AgNa₂Cl₃ [Immm, orthorhombic], +2% biaxial strain in the (001) plane by PBE0 => theoretical band gap 4.73 eV
Al₂InBN₄ [P-42m, tetragonal] by HSE06 => theoretical band gap 3.33 eV
YRbTe₂ [R3m, rhombohedral] by optB88-vdW => theoretical band gap 1.43 eV
Hg2ZnSTe2 [Cm] by mBJ => theoretical band gap 0.63 eV
CaSrBa₂S₄ [P2/m, monoclinic] by HSE06 => theoretical band gap 3.12 eV
Al₂MgSe₄ [I-4, tetragonal] by DD-r²SCANH => theoretical band gap 4.48 eV
trichloroborane (BCl₃) [P6₃/m, hexagonal], at 2 GPa by DD-r²SCANH => theoretical band gap 7.92 eV
lead(II) telluride (PbTe) [P6₃/mmc, hexagonal], +2.4% biaxial strain in the (11-20) plane, other dimensions held by HSE06 => theoretical band gap 0.55 eV; vs experiment: unstrained PbTe (rock salt, Fm-3m): band gap = 0.19 eV (4 K, earlier experiment)
ZnBeTeSe [Pmc2₁, orthorhombic] by HSE06 => theoretical band gap 2.53 eV
tetrafluorosilane (SiF₄) [I-43m, cubic] by PBE0-1/3 => theoretical band gap 12.06 eV
AuZr [P4/nmm, tetragonal] by HISS => theoretical band gap 0.00 eV
MgCaSe₂ [P4/mmm, tetragonal], -1.5% biaxial strain in the (100) plane by GLLB-SC => theoretical band gap 3.39 eV
HfPb₂GeN₄ [Cm, monoclinic] by r2SCAN => theoretical band gap 2.15 eV
Sn₂Zn₂AsSb₃ [C2, monoclinic] by HSE06 => theoretical band gap 0.39 eV
Ca2IrZnC [P4/mmm] by PBEsol => theoretical band gap 0.00 eV
Sc₂LaNO₂ [P-3m1, trigonal] by r2SCAN => theoretical band gap 0.00 eV